Calculated properties

1. YScCu [I4mm]: PET-OMat-S (machine-learned potential) elastic modulus C44 34.02 GPa, Poisson's ratio (Voigt–Reuss–Hill average) 0.305, vL (polycrystal) 4.283 km s⁻¹, vt (polycrystal) 2.268 km s⁻¹, elastic-constant Debye temperature TD 267.9 K
2. InSbSe3 [Pnma], (100) facet, 5.0 Å thick: r2SCAN calculated bandgap 0.8 eV [experiment: bulk InSbSe3 (Pnma): band gap 0.92 eV (optical measurement)]